DFT results

Measurements on KNbSe2 (P63/mmc) find a volume of 22.34 Å³/atom (diffraction). With r²SCAN+rVV10, we obtain for KNbSe2 (potassium niobium selenide) in P-6m2, No. 187 a cell volume per atom of 22.5 Å^3/atom.

As measured, Nb2O5 (C2/c) has a volume of 11.91 Å³/atom (diffraction). Calculations on Nb2O5 in I-4 with DFT-r2SCAN yield a cell volume per atom of 13.8 Å^3/atom.

With DFT-r2SCAN, we obtain for the (10-14) surface of Ti2Mo2Tc2Al in R-3m a surface formation energy of 2.67 J m-2.

Calculations on LaYTiO5 (lanthanum yttrium titanium oxide) in P2_1/m, No. 11 with DFT-r2SCAN yield a cell volume per atom of 14.4 Å^3/atom.